Hg3Cd3Se2Te4 (Cm)
functional: r²SCAN
cell volume per atom: 33.2 Å^3/atom

V4GeSiN2 (P-6m2)
functional: N12
cell volume per atom: 11.0 Å^3/atom

VTi5 (P-62m)
functional: PET-OMAD-S (machine-learned potential)
cell volume per atom: 16.1 Å^3/atom

BiInAu (P63mc)
functional: PET-OMat-S (machine-learned potential)
cell volume per atom: 27.7 Å^3/atom

VHf3P4 (P3m1)
functional: WC
cell volume per atom: 16.6 Å^3/atom

HfSn2 (Cmcm)
functional: optPBE-vdW
cell volume per atom: 23.4 Å^3/atom

Lu2C3N6 (R-3c)
functional: CAM-B3LYP
cell volume per atom: 15.5 Å^3/atom
experiment: volume = 15.13 Å³/atom (293 K, diffraction)

Sn3SiGe3C3 (Cm)
functional: HSE06
cell volume per atom: 17.4 Å^3/atom

SnVS2Se2 (P-3m1)
functional: BEEF-vdW
cell volume per atom: 24.3 Å^3/atom

InSnSb (P63mc), +1.2% uniaxial strain along [0001]
functional: r²SCAN+D3(BJ)
cell volume per atom: 29.3 Å^3/atom

Ag2ZnMg3 (P4/mmm)
functional: MS-PBEl
cell volume per atom: 18.1 Å^3/atom

GeSi3 (Pmma), -1% uniaxial strain along [100]
functional: Tersoff (force field)
cell volume per atom: 20.5 Å^3/atom